{"formula": "NiCN2", "sg": "R-3m", "case": "-1.5% biaxial strain in the (0001) plane", "xc": "HSE06", "volume [Å³/atom]": 9.8, "experiment": "unstrained NiCN2 (P63/mmc): volume 9.98 Å³/atom (293 K, diffraction)"}
{"formula": "CrB-type NiB", "xc": "PBEsol", "volume [Å³/atom]": 7.8, "experiment": "volume 8.02 Å³/atom (diffraction)"}